NiCr$_{2}$O$_{4}$ (nickel(II) chromite) (R$\bar{3}$m) by r2SCAN+U -> enthalpy of formation -2.0 eV atom⁻¹ [experiment: NiCr2O4 (phase not stated): formation enthalpy = -328.42 kcal/mol (298 K)]
ordered Rb$_{2}$Li$_{2}$CuGaSe$_{2.5}$S$_{1.5}$ (C2) by r2SCAN meta-GGA -> cell volume per atom 23 Å³ per atom
AlY$_{2}$Si$_{2}$ (Immm) by r2SCAN meta-GGA -> density 4.26 g/cc, formation energy ΔE$_{cp}$ relative to the most competing phases -6 meV per atom, atomisation energy per atom 5.01 eV atom⁻¹, total DOS at the Fermi energy 0.46 per eV per atom
GaSbO$_{4}$ (gallium antimonate) (I4$_{1}$md) by HSE06 hybrid DFT -> calculated E$_{g}$^dir 2.84 eV, calculated band-gap energy (incl. SOC) 2.85 eV
Be$_{3}$SrO$_{4}$ (P$\bar{6}$2c) by r2SCAN meta-GGA -> cell volume per atom 10 Å³ per atom [experiment: volume = 10.21 Å³/atom (diffraction)]
KSr2ZrCu3Zn (P3m1) by r2SCAN+rVV10 -> cell volume per atom 30 Å³ per atom
Sn$_{12}$Pd$_{4}$Sr (Im$\bar{3}$) by r2SCAN+rVV10 -> incompressibility 78 GPa
Ti6TaPd9 (Fmmm) by r2SCAN meta-GGA -> enthalpy of formation -0.6 eV atom⁻¹